DFT results

DFT (PBE) gives TiNbN2 (space group P4/mmm) (remark: doubtful: it includes the strain energy of another functional's geometry) a relative energy E_rel (reference: C2/m structure) of 9.20 meV/atom.

DFT (PBE) gives Cr₃Os₅B₂ (space group P4/mbm) a magnetization M of 0.41 μ_B/atom.

PET-OMat-S (machine-learned potential) predicts that ZrTiSi₄ (space group F222) (uniaxial ε_[010] = +1.6%, ε_⊥ = 0) has a strain energy of 2.548 meV/atom and a longitudinal stress in uniaxial tension (+) or compression (−) of 3.258 GPa.

HSE06 hybrid DFT predicts that α-quartz SiO₂ (space group P3₁21) (biaxial ε_∥ = -0.5%, (0001) plane) has a calculated E_g (direct) of 7.747 eV. Experimentally, unstrained SiO2 (P42/mnm) has an optical gap of 8.75 eV (single crystal, 290 K, optical absorption threshold).

r2SCAN meta-GGA gives Fe₂CO (space group R3̄m) a magnetization M of 1.04 μ_B/atom.

DFT (PBEsol) predicts that Ga₃AlP₃Sb (space group Pmm2) (in the unit cell of Ga₃AlAs₃Sb) has an electron effective mass of 0.05 m₀.

DFT (PBEsol) predicts that InGa₃Se₄ (space group P3m1) (remark: doubtful: it includes the strain energy of another functional's geometry) has a ΔH_f of -0.52 eV per atom.

DFT (PBE) predicts that rock-salt RbF (biaxial ε_∥ = -1%, (110) plane) has an electron effective mass of 0.48 m₀.

PBE0@PBE gives CaZnO₂ (space group P4̄m2) (biaxial ε_∥ = -1.5%, (001) plane) a calculated E_g (direct) of 4.340 eV.

DFT (PBE) gives Rh₃Cu₃Al₂ (space group R3̄m) a lattice parameter a of 4.256 Å, a unit-cell parameter c of 20.87 Å, a ρ of 8.419 g cm⁻³, a ⟨d_NN⟩ of 2.531 Å, a shortest Rh–neighbor distance in the first coordination shell of 2.458 Å and a maximum distance from Rh to its first-shell neighbors of 3.195 Å.

DFT (PBEsol) predicts that a nanosheet of GaS has an ionization potential of 6.36 eV.

DFT (PBEsol) gives Zr₂MoRh₃ (space group R3̄m) (biaxial ε_∥ = -1.5%, (0001) plane) a density of states within about 0.2 eV of the Fermi energy of 0.860 states/eV per atom.

HSE06@PBE predicts that BaFBr (space group P4/nmm) (in the unit cell of BaFCl) has a calculated E_g (direct) of 5.904 eV. Experiment gives unstrained BaFBr (P4/nmm) a band gap of 8.3 eV (excitation spectrum threshold).

PET-MAD-S 1.6 (machine-learned potential) gives NbSi₇C₈ (space group P3m1) (biaxial ε_∥ = +3%, (0001) plane) a strain energy of 30.17 meV/atom and an avg. in-plane stress (+ = tension) of 14.08 GPa.

DFT (PBE) predicts that a nanosheet of HfS₂ (+2% uniaxial strain along the shortest lattice vector, other dimensions fixed) has a strain energy of 3.702 meV/atom and a 2D uniaxial stress σ (positive in tension) of 1.514 N/m.

rev-vdW-DF2 gives h-BN (space group P6₃/mmc) (uniaxial ε_[112̄0] = +3%, ε_⊥ = 0) a ⟨d_NN⟩ of 1.457 Å, a shortest N–neighbor distance in the first coordination shell of 1.457 Å and a maximum distance from N to its first-shell neighbors of 1.478 Å.